compound & symmetry & system & observed & functional & remark & volume [Å³/atom] \\
\hline
ordered InP$_{0.5}$As$_{0.5}$ & R$\bar{3}$m & - & - & PET-OMat-S+D3(BJ) (machine-learned potential) & - & 27.4 \\
Sr$_2$CoN$_2$O$_8$ & C2/m & at a pressure of 4 GPa & - & DFT-PBEsol & doubtful & 12.1 \\
ordered In$_{0.2}$Al$_{0.4}$Ga$_{0.4}$P$_{0.6}$As$_{0.4}$ & Cm & - & - & DFT-r2SCAN & - & 22.3 \\
Pb$_2$CdSTe$_2$ & I4/mmm & - & - & SevenNet-0 (machine-learned potential) & - & 32.1 \\
Au2SnSb2 & R-3m & - & - & DFT (LDA) & - & 22.9 \\
PdNb2Se6 & C2/m & - & - & r2SCAN+D3(BJ) & - & 21.8 \\
Y$_4$PtGa$_3$ & Imm2 & at a pressure of 1.5 GPa & - & DFT-PBEsol & - & 22.3 \\
cubic SrTaO$_3$ & - & - & - & AM05 & - & 13.0 \\
Ir2NiSi2 & P3m1 & - & - & DFT-r2SCAN & - & 14.9 \\
Hf$_2$CoCu$_3$Al$_2$ & P3m1 & -0.8% [11$\bar{2}$0] uniaxial strain & - & DFT-PBEsol & - & 14.5 \\
Nb4CoPt3Al4 & Pm & -2.4% uniaxial strain along [010] & - & PET-OMAD-S (machine-learned potential) & - & 15.2 \\
FeRh$_4$AuGa$_2$ & P4/mmm & (001) plane strained biaxially by -1.5% & - & DFT-PBEsol & - & 13.7 \\
Nb$_2$WCo$_4$Ag & Pmmm & -1.5% [100] uniaxial strain & - & PET-OMat-S (machine-learned potential) & - & 13.8 \\
PbHgS$_2$ & P4/mmm & - & - & DFT (LDA) & - & 22.4 \\
PdPt5 & C2/m & -1.5% uniaxial strain along [010] & - & DFT-r2SCAN & - & 15.2 \\
HfMo$_3$C$_2$N$_2$ & C2/m & - & - & DFT-PBEsol & - & 10.5 \\
Sc$_2$Ta$_2$BC$_2$ & P1 & - & - & DFT-HSE06 & - & 14.0 \\
Y2TeS & R-3m & - & - & PET-OMat-S (machine-learned potential) & - & 25.1 \\
PbInN & P4/nmm & - & - & r2SCAN+rVV10 & - & 20.1 \\
ordered Cd$_{0.5}$Hg$_{0.5}$S & R3m & - & - & Stillinger-Weber (force field) & - & 25.0 \\
Ca$_2$RuCoSn$_4$ & Amm2 & (001) plane strained biaxially by +0.5% & - & DFT-PBEsol & - & 21.3 \\
BaIrO$_3$ & P6$_3$/mmc & - & BaIrO3 (Pm-3m): volume 13.79 Å³/atom (diffraction) & DFT-r2SCAN & - & 14.6 \\
LaBiAl$_2$O$_6$ & P$\bar{3}$m1 & - & - & DFT-r2SCAN & - & 13.2 \\
PbCuSeF & P4/nmm & - & - & DFT (LDA) & - & 17.2 \\
BaCeGe2 & Cmcm & - & - & DFT-PBEsol & - & 27.7 \\
Y$_2$Pt$_2$In & P4/mbm & (001) plane strained biaxially by -1.5% & - & r2SCAN+SOC & - & 21.7 \\
Cs2CuH4 & I4/mmm & - & - & SevenNet-0 (machine-learned potential) & doubtful: it relaxed to a cell whose proportions differ from the given one's by over 8% & 25.1 \\
Fe$_3$PtPdNi$_7$ & Fmmm & Fmmm-ordered, unlike-pair fraction 80% & - & PET-OMat-S (machine-learned potential) & - & 11.9 \\
Co2RhNi2Al5 & P4mm & - & - & DFT-PBEsol & - & 11.9 \\
WRuNi2Ge2 & P4mm & - & - & DFT-HSE06 & - & 13.3 \\
ordered Hf$_{0.5}$Zr$_{0.5}$O$_2$ & I4$_1$/a & (001) plane strained biaxially by +0.5% & - & MACE-MPA-0 (machine-learned potential) & - & 11.6 \\
rocksalt AlN & - & - & AlN (P63mc): volume 10.43 Å³/atom (diffraction) & DFT-PBEsol & - & 8.3 \\